Computed values

ordered Cd0.5Zn0.5Se0.75Te0.25 (No. 6), iodine on the selenium site (ISe) (site 5 of 6), 1 in every 12 substituted
functional: HSE06
calculated largest gap near E_F: 1.359 eV
calculated HOMO-LUMO energy gap ΔE_HL: 0.000 eV

Sc4AsTe3 (I4/mmm), P substituting for Te (site 1 of 2), 1 in 12
functional: r2SCAN+SOC
remark: doubtful: it includes the strain energy of another functional's geometry
substitution energy: -0.69 eV

Bi2Se2Te (No. 160), 2D sheet, 1-layer
functional: LDA
calculated minimum direct energy gap: 1.216 eV
experiment: bulk Bi2Se2Te (alloy, R-3m): band gap 0.25 eV (ARPES at 10-80 K)

La2AsSe (No. 123), neutral missing lanthanum atom (VLa) (next to 2 As and 4 Se), 32-atom supercell, elemental reference states
functional: PET-OMAD-S (machine-learned potential)
formation energy E_f: 2.59 eV

CaYAuSn (No. 216), zirconium on the calcium site (ZrCa), 12.5% Zr doping
functional: rev-vdW-DF2
electronic DOS in a window of about ±0.4 eV centered on the Fermi energy: 0.461 states/eV per atom

PbFCl-type bismuthyl bromide
functional: HSE06+D3
calculated minimum direct energy gap: 3.513 eV
experiment: smallest direct gap 3.0 eV (293 K, optical absorption)

CaNi4Ge6 (No. 121), (100) facet, 9.4 Å thick film
functional: HSE06
calculated band gap: 0.00 eV

SnGeSi4 (No. 119)
functional: HSE06
calculated band gap: 0.81 eV